First-principles data

Crystal; Symmetry; Functional; Atomic volume [Å3/atom]; observed
In2F3; P-1, triclinic; DFT (r2SCAN); 18.3; -
Gd3Si2S8Br; C2/c, monoclinic; DFT (r2SCAN); 22.5; volume = 22.13 Å³/atom (diffraction)